When SSeW (P3m1) is measured, the highest zone-centre phonon is 422 cm⁻¹ (film, 1 layer, 10 K, Raman). According to DFT (r2SCAN), 2H-SSeW (No. 186) (remark: without LO-TO splitting) has a highest zone-center phonon frequency of 419 cm⁻¹. According to DFT (r2SCAN), As3Lu2O12Rb3 (No. 230) has a net magnetic moment of 0.00 μB per atom. At the DFT (r2SCAN) level, AlCs2F6Tl (No. 225) (remark: without LO-TO splitting) shows a highest zone-center phonon frequency of 538 cm⁻¹. According to the Wannier-Mott model (on r2SCAN's masses and permittivity), β-Ga2Se3 has a radius of the exciton by the Wannier-Mott model of 28.4 Å and a binding energy of the exciton by the Wannier-Mott model of 0.037 eV. Experiment gives Cl6TeTl2 (Fm-3m) a volume of 28.68 Å³/atom (diffraction). At the r2SCAN+rVV10 level, Cl6TeTl2 (No. 225) shows a volume of 27.8 Å³ per atom. At the r2SCAN+rVV10 level, Na2OSb2Sc2 (No. 139) shows a density of 4.22 g/cm³, an energy above competing phases of 23 meV/atom, a cohesive energy of 4.29 eV/atom and a states at Fermi level of 0.05 per eV per atom. In the lab, ClOSb (P21/c) shows a formation enthalpy of -374 kJ/mol (298.15 K). At the r2SCAN+D4 level, ClOSb (No. 12) shows a formation energy of -1.31 eV per atom. According to a calculation of effective masses (r2SCAN on HSE06+D3's structure, without spin-orbit coupling), ClLuTe (No. 59) has a mean hole mass of 0.42 mₑ, a density-of-states mass of the electrons of 1.65 mₑ, an electron mass in the lightest direction of 0.77 mₑ, an electron mass in the heaviest direction of 1.30 mₑ, an electrons' distance to the next band at their edge of 0.00 eV and a density-of-states mass of the holes of 0.79 mₑ. At the r2SCAN+rVV10 level, AgI2Li (No. 33) shows a formation energy of -0.80 eV per atom. According to hybrid DFT (HSE06), KSeTl (No. 129) has a volume of 34.7 Å³ per atom. At the hybrid DFT (HSE06) level, I3KSn (No. 161) shows a calculated band gap of 1.45 eV. In the lab, F3In (R-3c) shows a band gap of 8.2 eV. According to DFT (r2SCAN), F3In (No. 167) has a calculated band gap of 5.11 eV.